DFT results

formula & symmetry & case & theory & remark & result & measured \\
\hline
Co2 Ge2 O7 Sr1 & Pmn2$_{1}$, #31 & - & PBE+U & - & maximum site-projected spin moment 2.680 Bohr magnetons & - \\
silver(II) oxide (AgO) & P4$_{2}$/mmc, #131 & -1.6% (001) biaxial strain & PET-OMAD-S (machine-learned potential) & - & lowest zone-center optical phonon frequency (negative if imaginary) 111.7 cm⁻¹ & - \\
Bi1 Mn2 O7 V1 & Cm, #8 & +2% (001) biaxial strain & GGA-PBE & - & volume 12.9 Å³/atom & - \\
P1 Pt2 Sn1 Y1 & P4/nmm, #129 & - & r²SCAN & - & volume 19.5 Å³/atom & - \\
Li2InMg & Fm-3m & at 2 GPa & GGA-PBEsol & - & ν$_{VRH}$ 0.225; aggregate compressional wave velocity V$_{P}$ 4.634 km s⁻¹; transverse elastic wave velocity in the polycrystal 2.761 km s⁻¹; θ$_{D}$^el 352.3 K & - \\
Cr1 N4 Nb3 & Imm2, #44 & -1% (010) biaxial strain & RPBE & - & electronic density of states at the Fermi level N(E$_{F}$) 0.356 states/eV per atom & - \\
Au3 Cd1 & Fm-3m, #225 & - & PET-OMat-S (machine-learned potential) & - & volume 18.7 Å³/atom & Au3 Cd1 (P4/mmm): volume 17.46 Å³/atom (diffraction) \\
CaSrZr2O6 & P4/mmm & - & rigid-ion Morse (force field) & - & lowest zone-center optical phonon frequency (negative if imaginary) -84.69 cm⁻¹ & - \\
ordered LiTa$_{0.5}$Nb$_{0.5}$O$_{3}$ & R3, #146 & - & HSE06@PBE & - & computed minimum direct band gap 5.560 eV & - \\
C1 I4 Zn4 & I4/mmm, #139 & - & LDA & - & volume 21.2 Å³/atom & - \\
ordered GaTe$_{0.5}$Se$_{0.5}$ & P3m1, #156 & - & r2SCAN+D3(BJ) & - & volume 27.3 Å³/atom & - \\
ordered HfGe$_{0.5}$Si$_{0.5}$O$_{4}$ & I-4m2, #119 & - & GGA-PBEsol & - & enthalpy of formation -2.94 eV/atom & - \\
PbSrZrSnO6 & P4/mmm & on the lattice of BaSrZrSnO6 & HSE06@PBE & - & computed VBM–CBM gap 3.42 eV & - \\
BaSrZr2O6 & Amm2 & -1.5% biaxial strain in the (010) plane & PET-OMat-S (machine-learned potential) & - & volume 14.6 Å³/atom & - \\
ordered Mg$_{0.5}$Zn$_{0.5}$O & P-4m2, #115 & under 8 GPa pressure & GGA-PBEsol & - & cell parameter a 3.208 angstrom; lattice parameter c 4.364 angstrom; ρ$_{calc}$ 4.500 g/cm^3; mean nearest-neighbor separation 1.935 angstrom; minimum distance from Mg to its nearest neighbors 1.931 angstrom; distance from Mg to its farthest first-shell neighbor 1.931 angstrom & - \\
Hg1 Mo1 Ta2 & Fm-3m, #225 & - & GGA-PBEsol & doubtful & electronic density of states at the Fermi level N(E$_{F}$) 0.259 states/eV per atom; Fermi-surface average of v$_{F}$ 2.418 10⁵ m/s & - \\